Calculated properties

NiIr2S4 (space group Fd-3m) was studied in r²SCAN, with independent particles, where its extinction coefficient κ of the film at a wavelength of 193 nm equals 1.68 and its refractive index n of the film at 193 nm equals 2.46.

Within r2SCAN, PtTl2 (space group Fm-3m) is found to have a bulk modulus of 70 GPa.

Zn5(NO3)2(OH)8·2H2O (space group C2/m, monoclinic) was studied in r²SCAN+rVV10, where its theoretical density equals 3.16 g cm⁻³, its energy relative to competing phases equals -7 meV atom⁻¹ and its cohesive energy equals 3.74 eV/atom. In the lab, it shows a density of 3.02 g/cm³ (single crystal, measured directly).

Within r2SCAN, Pd2La2O5 (space group P42/m, tetragonal) is found to have an average volume per atom of 14.1 Å³ per atom. Experimentally, Pd2La2O5 (P42/m) has a volume of 14.05 Å³/atom (diffraction).

RhInS3 (space group I41/amd, tetragonal) (temperature: 600, bands: hse06, carriers: electrons, doping: 19) was studied in r²SCAN's bands fitted to HSE06's (with spin-orbit coupling), where its bandgap of the input band structure (HSE06 with SOC) equals 1.64 eV.

AuCuAs2Te2 (space group Cc, monoclinic) was studied in r2SCAN, where its ΔEf equals -0.04 eV/atom.

Within r2SCAN, InBa11Sb3As6 (space group Iba2, orthorhombic) is found to have an average volume per atom of 36.9 Å³ per atom.

Nb2InBaO6 (space group Fm-3m, cubic) was studied in r2SCAN, where its bulk modulus equals 191 GPa.

Within r2SCAN, Hf4CN3 (space group P63mc) is found to have a median-to-maximum ratio of the plasma frequencies along the three principal axes of 1, a flat-surface absorptance averaged over the solar spectrum of 40 %, a visible light transmittance of a film 10 nm thick of 47 %, a localized surface plasmon resonance quality factor −ε1/ε2 at 532 nm of 0.38, a R(532 nm) of 48 % and a ΔR between polarizations at 532 nm of 4 points.

Within r²SCAN+rVV10, InPr4Te3 (space group Pm-3m, cubic) is found to have an average volume per atom of 32.6 Å³ per atom.

BeScB4 (space group Cmmm, orthorhombic) was studied in r2SCAN, where its line resistivity at 8 nm linewidth and 300 K (square cross-section, r2SCAN) equals 14.7 μΩ cm.

Within r2SCAN, the (110) surface of MgZn3Be4Te8 (space group P-4) is found to have a surface energy per unit area of 0.37 J/m2.

Within r2SCAN, W2TaB(101) (space group Cmcm, orthorhombic) is found to have a surface energy per unit area of 3.47 J/m2.

Within Boltzmann equation in PET-MAD, on a structure that the potential relaxed and DFT didn't, VAlO4 (space group Cmcm, orthorhombic) (temperature: 300) is found to have a mean lattice thermal conductivity κL at 300 K (BTE, machine learning potential) of 21.99 W m-1 K-1, a lattice contribution to the thermal conductivity at 300 K, maximum over all directions (Boltzmann transport, machine-learnt potential) of 25.29 W m-1 K-1, a lowest directional lattice thermal conductivity at 300 K from the Boltzmann transport equation with a machine-learning interatomic potential of 18.70 W m-1 K-1, a κph anisotropy ratio (max/min, 300 K, MLFF + BTE) of 1.35, an average isotopically pure lattice thermal conductivity at 300 K (BTE, machine-learning potential) of 22.02 W m-1 K-1 and a phonon ⟨Γ/ω⟩ at 300 K (MLIP, BTE) of 0.95 %.

Within Boltzmann equation in PET-MAD, on a structure that the potential relaxed and DFT didn't, CuTlO (space group I-4, tetragonal) (temperature: 300) is found to have a phonon ⟨Γ/ω⟩ at 300 K (MLIP, BTE) of 10.14 %.

ScRhO3 (space group R-3) was studied in DD-RSH-CAM with spin-orbit coupling, where its calculated E_gap equals 4.41 eV.

Within r2SCAN, Pd2SrGe (space group R-3m, rhombohedral) is found to have a calculated E_gap of 0.00 eV.

Within TASK, GaBeB (space group F-43m, cubic) is found to have a calculated E_gap of 0.00 eV.

ZnCdSb3As(110) (space group P41, tetragonal) was studied in r2SCAN, where its surface energy per unit area equals 0.48 J/m2.

Within HSE06, ZnS2 (space group Pa-3) is found to have an ion-clamped dielectric constant of 6.87, a lowest optical phonon frequency at Γ of 76 cm⁻¹ and a wavenumber of the highest vibrational mode at the Brillouin zone center with TO–LO splitting of 526 cm⁻¹.

Within DD-RSH-CAM with spin-orbit coupling, Cd2BiBF4 (space group I-4, tetragonal) is found to have a calculated DD-RSH-CAM minimum direct gap minus fundamental gap of 0.13 eV.

RuZr3C (space group P4/mmm, tetragonal) (spin-orbit: if heavy) was studied in phonons alone in r²SCAN, at 300 K, where its resistivity due to phonon scattering at 300 K, calculated with the r2SCAN functional and any correction for spin-orbit interaction equals 49.95 μΩ cm and its electron mean free path λ at 300 K (r2SCAN, with any SOC correction) equals 3.2 nm.

V3Ni2Pb2AgO12 (space group I41/acd, tetragonal) was studied in r²SCAN+U, where its ΔEf equals -1.85 eV/atom.

Within r2SCAN, IrBaLiF6 (space group F-43m, cubic) is found to have a Raman scattering efficiency of the strongest peak above 50 cm⁻¹ of 43.1 10⁻⁹ per cm and steradian, a differential Raman cross-section per unit volume summed over all non-LO lines above 50 cm⁻¹ of 125.1 10⁻⁹ per cm and steradian, an area of the most intense Raman band as a percentage of the total spectral area of 34 % and a frequency of the highest optical mode at q = 0 neglecting LO–TO splitting of 581 cm⁻¹.

Within HSE06, B6O (space group R-3m) is found to have a calculated E_gap of 2.81 eV.

Within r2SCAN, Rh2B (space group Pnnm, orthorhombic) is found to have a rigidity modulus of 68 GPa and an elastic modulus (E) of 188 GPa.

Within r2SCAN, Ga8Ge(031) (space group Fmmm, orthorhombic) is found to have a surface energy per unit area of 0.54 J/m2.

Within r2SCAN, LiZn3 (space group Pnma) is found to have a direction-averaged CLTE at 300 K (full QHA with r2SCAN) of 35.2 ×10⁻⁶ K⁻¹, a fraction of the positive contribution to thermal expansion canceled by modes with negative Grüneisen parameters at 300 K (r2SCAN) of 0.00 % and a tensile modulus × squared mean CLTE (300 K, r2SCAN) of 73.9 J/(m³ K²).

PbTe (space group P63/mmc, hexagonal) (temperature: 300, bands: hse06, carriers: holes, doping: 19) was studied in perturbation theory (r²SCAN), where its ε∞ (AMSET input) equals 21.1.

Within r2SCAN, InRh2Sc (space group Fm-3m, cubic) is found to have a net spin moment of 0.00 μB per atom.

Within r²SCAN+rVV10, Al2NaKSb8 (space group P21/m, monoclinic) is found to have a κL along a at 300 K (BTE, r2SCAN) of 0.49 W m-1 K-1, a r2SCAN lattice thermal conductivity κL in the b direction at 300 K from the phonon Boltzmann equation of 1.95 W m-1 K-1, a c-axis κ_lat at 300 K from first-principles Boltzmann transport (r²SCAN) of 0.50 W m-1 K-1, a phonon MFP at 50% of cumulative κL at 300 K from the Boltzmann transport equation with r2SCAN of 11.2 nm, a r2SCAN-BTE orientationally averaged lattice thermal conductivity at 300 K in the isotopically pure limit of 0.99 W m-1 K-1 and a 4-phonon to total scattering rate ratio for heat-carrying modes (phonon BTE, r2SCAN, 300 K) of 18.2 %.

La2SrC6 (space group P21, monoclinic) was studied in Boltzmann equation in r²SCAN, where its proportion of κL due to wave-like phonon tunnelling at 300 K (Boltzmann equation, r2SCAN) equals 8.24 %, its anisotropy factor κ_lat(max)/κ_lat(min) at T = 300 K from the BTE with the r2SCAN meta-GGA equals 1.21, its 300 K lattice thermal conductivity (LTC) in the lowest-κ direction from r2SCAN Boltzmann transport calculations equals 2.77 W m-1 K-1, its ⟨Γ/ω⟩ (phonon BTE, r2SCAN, 300 K) equals 2.60 % and its BTE-calculated mean phonon thermal conductivity κph at 300 K using the r²SCAN functional equals 3.01 W m-1 K-1.